NiAg in Pm-3m, (110) surface, 4.2 Å film | PBE | vacuum work function: 4.48 eV
InSn3 in I4/mmm | PBE | crystal density: 7.016 g/cc | mean nearest-neighbour (NN) spacing: 3.351 Å | lattice parameter along the a axis: 4.995 Å | lattice parameter c: 8.934 Å | average nearest-neighbor distance around In (CN = 12): 3.411 Å | average nearest-neighbor distance around Sn (CN = 12): 3.411 Å
trigonal In₂CuAu in P-3m1 | revPBE+D3(BJ) | calculated band gap: 0.00 eV
VCoSi in F-43m | r2SCAN | calculated width of the largest electronic gap close to E_F: 0.800 eV | calculated energy separation between the highest filled and lowest empty states: 0.800 eV
cuprite Cu₂O, neutral Li interstitial defect (Liᵢ), supercell size: 24 atoms, chemical potential limit: O-rich | r2SCAN+D3(BJ) | defect formation enthalpy ΔH_f: 0.19 eV
lithium-intercalated graphite (LiC₆), neutral Li vacancy (V_Li), supercell of 42 atoms | r2SCAN+D4 (remark: doubtful) | DOS within ~0.4 eV of E_F: 0.156 states/eV per atom
triclinic AlGa₂As₂Sb in P1, neutral Ga vacancy (V_Ga) (site 2 of 4), 24-atom supercell, elemental reference states | SevenNet-0 (machine-learned potential) | defect formation enthalpy ΔH_f: 1.57 eV
rhombohedral IrRu in R-3m, (11-20)-oriented surface, t_film = 4.0 Å | r2SCAN | surface energy σ: 3.03 J/m^2
tetragonal Zr₃HfO₈ in P-4m2, La incorporated on the Zr sublattice (La_Zr) (site 1 of 2), dopant: La, 8.33% | PBEsol | lattice parameter along the a axis: 3.605 Å | lattice parameter c: 10.41 Å | average of the 4 shortest interatomic distances from the doping site: 2.357 Å | volume change per atom: 2.279 %
NiCuSb2 in P-3m1 | r2SCAN | lattice parameter along the a axis: 4.063 Å | lattice parameter c: 5.108 Å; vs expt.: a = 4.057, c = 5.134 Å (300 K, synchrotron powder XRD)
monoclinic Si₄Ge₃Sn in Cm, neutral antisite Ge on the Sn sublattice (Ge_Sn), 32-atom supercell, elemental reference states | PBE (remark: doubtful: it includes the strain energy of another functional's geometry) | defect formation enthalpy ΔH_f: -0.62 eV
rhombohedral Al₂AsSb in R3m, (11-20)-oriented surface, t_film = 4.2 Å | PBE0@PBE | calculated min. direct gap: 3.133 eV
trigonal Zr₂HfSe₆ in P-31m, 2D sheet, 2 ML | rev-vdW-DF2 | conduction band minimum below the vacuum level: 5.37 eV
orthorhombic Si₄CGe₃ in Amm2, neutral antisite C on the Si sublattice (C_Si) (next to 4 Ge), supercell of 32 atoms | LDA | DOS within ~0.4 eV of E_F: 0.108 states/eV per atom
orthorhombic Al₂Ga₃AsSb₄ in Imm2, Se incorporated on the Sb sublattice (Se_Sb) (site 2 of 4), dopant: Se, 12.5% | PBEsol | lattice parameter along the a axis: 4.279 Å | length of lattice vector b: 4.277 Å | lattice parameter c: 29.89 Å | average of the 4 shortest interatomic distances from the doping site: 2.580 Å | volume change per atom: -1.092 %
Th5Bi3 in P63/mcm, La substituting for Th (8-fold site), 1 in 20 | r2SCAN | DOS within ~0.4 eV of E_F: 1.124 states/eV per atom
In2AsP in P3m1, (11-20) surface, 6.3 Å film | BLYP | calculated min. direct gap: 1.260 eV
trigonal MoWSe₂S₂ in P3m1, neutral Se vacancy (V_Se) (site 3 of 4), 36-atom supercell, elemental reference states | optB88-vdW (remark: doubtful: it includes the strain energy of another functional's geometry) | defect formation enthalpy ΔH_f: 2.47 eV
O3-TiNaO₂ in R-3m, (11-20)-oriented surface, t_film = 7.5 Å | SevenNet-0 (machine-learned potential) | surface energy σ: 0.76 J/m^2
tetragonal ZnCdO₂ in P4/mmm | PBEsol | lattice parameter along the a axis: 3.200 Å | lattice parameter c: 4.511 Å | crystal density: 7.539 g/cc | mean nearest-neighbour (NN) spacing: 2.256 Å | separation of the closest pair of atoms: 2.256 Å
zinc-blende CdSe, (110)-oriented surface, t_film = 17.2 Å | HSE06@PBE | conduction band minimum below the vacuum level: 4.44 eV; vs expt.: CdSe (wurtzite, P63mc): electron affinity = 4.95 eV (300 K)
TiNbSi4 in F222, Zn substituting for Si (14-fold site), 25% Zn | PBE | DOS within ~0.4 eV of E_F: 0.549 states/eV per atom
zinc-blende InSb in F-43m, (110) surface, 11.7 Å film | PBE | mean nearest-neighbour (NN) spacing: 2.860 Å | film thickness measured between the outermost atomic centers: 9.931 Å | separation of the closest pair of atoms: 2.841 Å
cubic HfSiO₄ in F-43m | PBE0@PBE | calculated band gap: 7.16 eV; vs expt.: HfSiO4 (amorphous): band gap = 6.0 eV
FeSi-type RuSi, Fe incorporated on the Ru sublattice (Fe_Ru), substitution level 1/32 | r2SCAN | ΔE_sub: 0.99 eV
orthorhombic Co₂TaZr₂Si₃ in Cmc2₁, neutral Si vacancy (V_Si) (site 3 of 3), 48-atom supercell, elemental reference states | r2SCAN+rVV10 (remark: doubtful: it includes the strain energy of another functional's geometry) | defect formation enthalpy ΔH_f: 4.34 eV
tetragonal InAgS₂, (110)-oriented surface, t_film = 8.2 Å | PBE | conduction band minimum below the vacuum level: 4.54 eV
trigonal Sn₂Ge₅Si₅ in P3m1, neutral antisite Si on the Ge sublattice (Si_Ge) (site 2 of 5), supercell of 36 atoms | PBE | calculated energy separation between the highest filled and lowest empty states: 0.000 eV
tetragonal rutile SnO₂, (110)-oriented surface, t_film = 10.2 Å | HSE06@PBE | conduction band minimum below the vacuum level: 6.53 eV; vs expt.: SnO2 (P42/mnm): electron affinity = 4.8 eV
tetragonal NbC in I4/mmm, -0.8% biaxial strain in the (001) plane | PBEsol | DOS within ~0.4 eV of E_F: 0.356 states/eV per atom
alpha-MoSi2 in I4/mmm, (001) surface, 15.7 Å film | r2SCAN | vacuum work function: 4.58 eV; vs expt.: MoSi2 (I4/mmm): work function = 4.73 eV
orthorhombic AlNi₂As in Pmn2₁ | PBE | lowest zone-centre optic mode frequency (negative when imaginary): 113.0 1/cm